* vanadium pentoxide (space group I41, no. 80): r2SCAN meta-GGA computed direct band gap 3.37 eV [experiment: V2O5 (Pmmn): smallest direct gap 2.3 eV (powder, diffuse reflectance)]
* sodium yttrium carbonate (space group R-3, no. 148): r2SCAN meta-GGA computed direct band gap 5.53 eV